Computed values

formula	space group	case	functional	V/N [Å³ per atom]	experiment
Sc4SiGe3	P-1	P-1 order with 50% unlike pairs	PET-OMAD-S (machine-learned potential)	18.3	-
Al1 Bi2 Ga1 N5 Sc1	Cm, no. 8	-	HSE06 hybrid DFT	14.8	-
Al3 Ni1 Y1	Pnma, no. 62	uniaxial strain ε = +0.75% along [010]	DFT (PBEsol)	17.2	-
InAl2BP4	Imm2	-	MACE-MPA-0 (machine-learned potential)	19.6	-
CaLaAu2Pb2	P-3m1	-	DFT (PBEsol)	25.2	-
Ge4 Hf1 Ni4 Zr2	Immm, no. 71	-	r2SCAN meta-GGA	14.9	-
strontium tin oxide (SrSnO$_3$)	Imma, no. 74	-	DFT (PBEsol)	13.3	SrSnO3 (Pnma): volume 13.07 Å³/atom (diffraction)
Ag2 Cu1 O4 P1	P1, no. 1	-	DFT (PBEsol)	12.5	-